First-principles data

At the DFT (LDA) level, tetragonal BaTiN2 [I-42d, tetragonal] shows an average volume per atom of 16.2 A^3/atom.
According to DFT-PBEsol, orthorhombic GaAlN2 [Pmmn, orthorhombic] has an average volume per atom of 8.8 A^3/atom.
At the HSE12+SOC level, trigonal InGa3PSb3 [P3m1, trigonal] (+1% uniaxial strain parallel to [0001]) shows an average volume per atom of 28.2 A^3/atom.
According to DFT-r2SCAN, SnPtO4 [Cmmm] has an average volume per atom of 11.6 A^3/atom.
At the PET-MAD-S 1.6 (machine-learned potential) level, Cu3Au-type Pt3Cd shows an average volume per atom of 16.1 A^3/atom.
According to SG4, orthorhombic Ti2Sn [Cmmm, orthorhombic] has an average volume per atom of 17.8 A^3/atom. In experiments on Ti2Sn (P63/mmc), the volume is 17.81 Å³/atom (diffraction).
At the r2SCAN+SOC level, tetragonal LaSc2In2Ga [I4/mmm, tetragonal] shows an average volume per atom of 23.8 A^3/atom.
According to MS1, tetragonal NiAl2 [I4/mcm, tetragonal] has an average volume per atom of 13.7 A^3/atom.
According to HSEsol+SOC, monoclinic Ni2Ag5 [C2/m, monoclinic] has an average volume per atom of 14.9 A^3/atom.
According to vdW-DF2, orthorhombic carborundum (SiC) [I2_12_12_1, orthorhombic] (at 15 GPa) has an average volume per atom of 10.7 A^3/atom. In the lab, SiC (R3m) at ambient pressure shows a volume of 10.33 Å³/atom (diffraction).
According to PET-MAD-S 1.6 (machine-learned potential), monoclinic GaAlBNAs2 [Cm, monoclinic] has an average volume per atom of 15.8 A^3/atom.
According to DFT (LDA), rhombohedral Te2P2S [R-3m, rhombohedral] has an average volume per atom of 22.3 A^3/atom.
At the PBEsol+D3 level, triclinic Cu2C4N2H4IBr [P1, triclinic] shows an average volume per atom of 13.4 A^3/atom.
According to r2SCAN+D3(BJ), orthorhombic CuGeO3 [Pmma] (-1% uniaxial strain along [010]) (remark: not the ground state) has an average volume per atom of 11.7 A^3/atom. Measurements on unstrained CuGeO3 (Pmma) find a volume of 11.98 Å³/atom (diffraction).
According to rev-vdW-DF2, ZrSe [P63/mmc] has an average volume per atom of 19.8 A^3/atom.
At the HISS+SOC level, trigonal Sn2GeSi5 [P3m1, trigonal] (-0.8% (0001) biaxial strain) shows an average volume per atom of 23.2 A^3/atom.
According to DFT-HSE06, orthorhombic Au3Pd2 [Immm, orthorhombic] has an average volume per atom of 16.5 A^3/atom.
According to DFT-PBEsol, ZnCdO2 [P4/mmm] has an average volume per atom of 11.5 A^3/atom.
According to OFR2, hexagonal Mo2P3 [P-6m2, hexagonal] (+1.5% (0001) biaxial strain) has an average volume per atom of 15.8 A^3/atom.
According to DFT-PBEsol, hexagonal Sc3CoAl3Ge2 [P-62m, hexagonal] has an average volume per atom of 16.5 A^3/atom.
According to DFT-r2SCAN, rhombohedral MgInAlO4 [R3m, rhombohedral] (+2% uniaxial strain parallel to [0001]) has an average volume per atom of 11.2 A^3/atom.
According to DFT (LDA), CdS [P42/mnm] has an average volume per atom of 24.9 A^3/atom. When CdS (F-43m) is measured, the volume is 24.81 Å³/atom (diffraction).
At the rev-vdW-DF2 level, orthorhombic zirconium nitride bromide (ZrNBr) [Pmmn, orthorhombic] shows an average volume per atom of 21.7 A^3/atom. In experiments on it, the volume is 21.37 Å³/atom (diffraction).
At the DFT-r2SCAN level, NbZn2Ga [P4/mmm] shows an average volume per atom of 15.0 A^3/atom.
According to PET-OMat-S (machine-learned potential), tetragonal RuCo3Al4 [P4/mmm, tetragonal] has an average volume per atom of 12.1 A^3/atom.
At the DFT-r2SCAN level, monoclinic CuHg2InTe4 [Cm, monoclinic] (+3.6% (010) biaxial strain) shows an average volume per atom of 34.2 A^3/atom.
According to GAM, tetragonal Sc2AlN3 [I4/mmm, tetragonal] (at 1.5 GPa) has an average volume per atom of 10.7 A^3/atom.
According to SevenNet-l3i5 (machine-learned potential), trigonal LaGd2Pb9 [P-3m1, trigonal] has an average volume per atom of 30.1 A^3/atom.
At the AM05 level, Ruddlesden–Popper Sr4Ti3O10 (+0.5% (001) biaxial strain) shows an average volume per atom of 12.6 A^3/atom.
According to DFT (LDA), AcAgOSe [P4/nmm] (+0.5% biaxial strain in the (110) plane) has an average volume per atom of 20.0 A^3/atom.
According to PET-OMAD-S (machine-learned potential), ScO2 [P-1] has an average volume per atom of 10.8 A^3/atom.
According to r2SCAN-L, trigonal GaAl2BN4 [P3m1, trigonal] has an average volume per atom of 9.6 A^3/atom.